Simulation summary

When the point defect Pt_Zn⁰ in AlPdPt₂Ti₃Zn₂ (Amm2, no. 38) (27-atom simulation cell, with respect to the elemental phases) is calculated with HSE (remark: doubtful: it includes the strain energy of another functional's geometry), the ΔEf is -0.98 eV.
We ran mTASK on Be₃Hg₂Se₃Te₂ (Cm, no. 8) and found that its onset of the high-absorption region (α ≥ 10/μm) is 2.683 eV, its reflectance at 589 nm is 22.88 %, its real refractive index (589 nm) is 2.822, its optical extinction coefficient at a wavelength of 589 nm is 0.165, its real refractive index (193 nm) is 2.722 and its optical extinction coefficient at a wavelength of 193 nm is 1.246.
When NaNiO₂ (Pmmn, no. 59) is calculated with r2SCAN+rVV10, the mean atomic volume is 9.6 Å3/atom. Experimentally, NaNiO2 (C2/m) has a volume of 9.98 Å³/atom (diffraction).
When Fe₃Ir₈ (C2/m, no. 12) is calculated with MACE-MPA-0 (machine-learned potential), the mean atomic volume is 13.9 Å3/atom.
When the (112̄0) surface of CoMo₂NiSi₂ (R3m, no. 160) (3.9 Å thick film) is calculated with r2SCAN+rVV10, the surface energy γ is 2.28 J/m².
We ran MS-PBEl on the (010) surface of CLa₄Se₃ (P2/c, no. 13) (8.4 Å thick film) and found that its work function Φ is 2.50 eV.
We ran GGA-PBEsol on Ca₃NaO₆Ru (R3̄c, no. 167) (remark: not the ground state) and found that its maximum site-projected spin moment is 1.609 Bohr magnetons.
We ran BEEF-vdW on the (100) surface of LaNNiSi (P4/nmm, no. 129) (9.5 Å thick film) and found that its calculated band gap is 0.00 eV.
When a slab cut parallel to the (110) plane of CdS₂Zn (film thickness ca. 10 Å, Miller–Bravais indices {21-30} in the hexagonal parent, Te substitution at the outermost S positions) is calculated with r²SCAN, the calculated smallest direct gap is 1.705 eV.
When a slab cut parallel to the (100) plane of As₂AuPdSr (~9 Å thick, indexed on the ordered crystal's axes, outermost Au replaced by Ag) is calculated with r²SCAN, the work function Φ is 4.02 eV.
We ran GGA-PBEsol on Pt substituting for Pd (site 2 of 4) in Y2Pd9Te (P4/mmm) (1 in 36) and found that its density of states within about 0.4 eV of the Fermi energy is 0.544 states/eV per atom.
When the (110) surface of Au₅Ta (C2/m, no. 12) (5.6 Å thick film) is calculated with r2SCAN+D3(BJ)-ATM, the density of states within about 0.2 eV of the Fermi energy is 0.394 states/eV per atom.
We ran DFT-LDA on Al₃CoCuRh (Amm2, no. 38) (remark: doubtful: it includes the strain energy of another functional's geometry) and found that its enthalpy of formation is -0.63 eV atom⁻¹.
We ran HSE on the (010) surface of AsBi₃Te₃ (P2₁/m, no. 11) (6.5 Å thick film) (remark: doubtful: it includes the strain energy of another functional's geometry) and found that its surface energy γ is 0.32 J/m².
We ran r²SCAN on the (100) surface of AlCaGaZn₂ (Imm2, no. 44) (10.2 Å thick film) and found that its surface energy γ is 1.13 J/m².
When the (001) surface of HfFeGe (P4/nmm) (12.4 Å film) is calculated with PBEsol+DMFT, the maximum PM-phase persistent d-shell moment is 0.185 Bohr magnetons, the highest instantaneous on-site magnetic moment of the d electrons is 1.709 Bohr magnetons and the quasiparticle mass renormalization is 1.272.
When the (001) surface of Rh5NiIn6 (P2/m) (13.7 Å film) is calculated with r²SCAN, the mean distance to the closest neighbouring atom is 2.706 Å, the extent of the slab's atomic coordinates along the surface normal is 11.74 Å and the minimum distance between any two atoms is 2.629 Å.
We ran mBEEF on PbSe₂Sn (R3̄m, no. 166) and found that its calculated smallest direct gap is 0.168 eV.
When Ag₅Mg₄Zr (P4/mmm, no. 123) is calculated with GAM, the calculated band gap is 0.00 eV.
We ran BEEF-vdW on H₄PdRb₂ (P4₂/mnm, no. 136) (remark: doubtful: it includes the strain energy of another functional's geometry) and found that its enthalpy of formation is -0.25 eV atom⁻¹.
When B₆Ge₂Ir₆Sn (Fmmm, no. 69) is calculated with optPBE-vdW (remark: doubtful: it includes the strain energy of another functional's geometry), the enthalpy of formation is -0.05 eV atom⁻¹.
When Pt2Fe3Si2 (C2/m) is calculated with PBEsol+DMFT, the calculated band gap is 0.00 eV.
When the point defect Au_Ni in NiPb₃Y₅ (P6₃/mcm, no. 193) (1 out of 4) is calculated with TASK, the density of states within about 0.4 eV of the Fermi energy is 0.581 states/eV per atom.
We ran PET-OMat-S (machine-learned potential) on HfMn₂O₃ (P6̄2c, no. 190) and found that its GH is 54.90 GPa, its Young's modulus (Voigt–Reuss–Hill average) is 143.4 GPa, its highest Γ-point phonon frequency of the simulation cell is 582.9 1/cm, its energy relative to the composition-weighted average of HfO and MnO in their P6̄2m forms is -95.83 meV atom⁻¹, its isotropic Poisson ratio (VRH) is 0.306 and its vL (polycrystal) is 5.113 km s⁻¹.